Computed values

Within PBEsol, Ca2CoO3 (Immm) is found to have a V/N of 11.8 A^3/atom. Experimentally, Ca2CoO3 (Cm) has a volume of 19.71 Å³/atom (diffraction).
Within PBEsol, SnGe7Si4 (P1) (under biaxial strain of -1.6% in the (001) plane) (remark: without LO-TO splitting) is found to have a maximum zone-center phonon frequency (no LO-TO splitting) of 474 1/cm.
LiBaSF (P4/nmm) was studied in HSE06, where its computed direct band gap equals 4.647 eV.
Within AM05, MoAl (Cm) (in the VAl lattice) is found to have an electronic density of states near the Fermi level (within about 0.2 eV) of 0.685 states/eV per atom.
Within r2SCAN, La4Se3SF4 (Fmm2) is found to have an average ε∞ of 5.658 and a direction-averaged n(0) of 2.379.
YScCdAg (P4mm) was studied in PBEsol, where its V/N equals 22.1 A^3/atom.
ordered SiS0.5Te0.5Se (Cm) was studied in HSE06+D3(BJ), where its formation energy equals -0.43 eV atom⁻¹.
Within LDA, NbVW (P-3m1) is found to have an electronic density of states near the Fermi level (within about 0.2 eV) of 1.124 states/eV per atom.
Within PBEsol, ordered CaAs0.25P2.75 (P1) (under biaxial strain of +1% in the (100) plane) (remark: doubtful) is found to have a static k value of 22.5.
ordered Sn0.5Ge0.5 (P63mc) was studied in r2SCAN, where its V/N equals 28.7 A^3/atom.
Within LDA, 2H-VTe2 is found to have a total magnetic moment per atom of 0.20 μ_B/atom.
Zr2PbGeS6Se2 (Cm) (3 GPa) was studied in PET-OMat-S+D3(BJ) (machine-learned potential), where its V/N equals 20.9 A^3/atom.
Within rVV10, rock-salt LaO (Fm-3m) (under biaxial strain of -1.5% in the (001) plane) is found to have an electronic density of states near the Fermi level (within about 0.2 eV) of 0.532 states/eV per atom, a Fermi-surface average of vF of 6.666 10⁵ m/s, a strain energy of 7.472 meV atom⁻¹ and an average of the two in-plane principal stresses (tension taken as positive) of -4.537 GPa.
anti-ThCr2Si2-type Gd2BiO2 (uniaxial strain ∥ [001]: +1%, transverse dimensions constant) was studied in PBEsol, where its total magnetic moment per atom equals 2.79 μ_B/atom.
BaSr3S4 (Cmmm) was studied in HSE06, where its V/N equals 28.9 A^3/atom.
La2PtAl3 (R-3m) (2 GPa) was studied in optB88-vdW, where its computed E_gap equals 0.00 eV.
Within HSE06, FrKBr2 (R-3m) is found to have a ρ of 3.948 g/cc, a mean nearest-neighbour distance of 3.473 Å, a lattice constant a of 4.979 Å, a unit-cell edge length c of 24.80 Å and an average distance from the Br site to its 6 nearest neighbors of 3.546 Å.
ordered ZnS0.25Se0.5Te0.25 (I-42m) was studied in PBEsol, where its elastic stiffness c13 equals 51.88 GPa, its elastic stiffness c33 equals 87.31 GPa, its elastic stiffness c44 equals 39.85 GPa, its Hill-averaged Poisson ratio equals 0.304, its longitudinal wave speed cL in a polycrystal equals 4.397 km s⁻¹ and its transverse wave speed cT in a polycrystalline solid equals 2.335 km s⁻¹.
ordered TiPtAuIn0.5Al0.5 (P-4m2) was studied in r2SCAN (remark: without LO-TO splitting), where its maximum zone-center phonon frequency (no LO-TO splitting) equals 286 1/cm.
Within r2SCAN, Ga2AlAsSb2 (P3m1) (remark: without LO-TO splitting) is found to have a maximum zone-center phonon frequency (no LO-TO splitting) of 332 1/cm.
Within r2SCAN+SOC, Ga3PNSb (Cm) (remark: doubtful: it includes the strain energy of another functional's geometry) is found to have a formation energy of -0.09 eV atom⁻¹.
Ba3Sr3As4P2 (P-62m) was studied in HSE06, where its computed E_gap equals 0.95 eV.
Within PET-MAD-S 1.6 (machine-learned potential), SnGe3RuP4 (P1) is found to have a bulk modulus of 97 GPa.
ordered Mg0.5Hg0.5S (Cm) was studied in HSE06, where its V/N equals 24.2 A^3/atom.
Cu2ZnHfS4 (I-42m) (under biaxial strain of +0.8% in the (001) plane) was studied in HSE06, where its computed direct band gap equals 2.386 eV.
RuCo3 (R-3m) was studied in HISS, where its V/N equals 12.4 A^3/atom.
Zr3S5Se (Cm) was studied in rVV10, where its formation energy equals -1.64 eV atom⁻¹.
Within r2SCAN, L21 CrCo2Al is found to have a total magnetic moment per atom of 0.75 μ_B/atom. Experiment gives CrCo2Al (Fm-3m) a saturation moment per atom of 0.375 μB (L2_1, polycrystal, annealed 1200 K, 24 h).
LaScNi2Sn2 (P-3m1) was studied in MACE-MPA-0 (machine-learned potential), where its V/N equals 21.3 A^3/atom.
LaBrI2 (Cmcm) (+1.5% biaxial strain in the (010) plane) was studied in rVV10, where its computed direct band gap equals 2.354 eV.
A15 V3Sb was studied in PBEsol (remark: without LO-TO splitting), where its maximum zone-center phonon frequency (no LO-TO splitting) equals 279 1/cm.
Ta3Ru (Immm) was studied in r2SCAN+SOC, where its electronic density of states near the Fermi level (within about 0.2 eV) equals 0.485 states/eV per atom and its Fermi-surface average of vF equals 5.098 10⁵ m/s.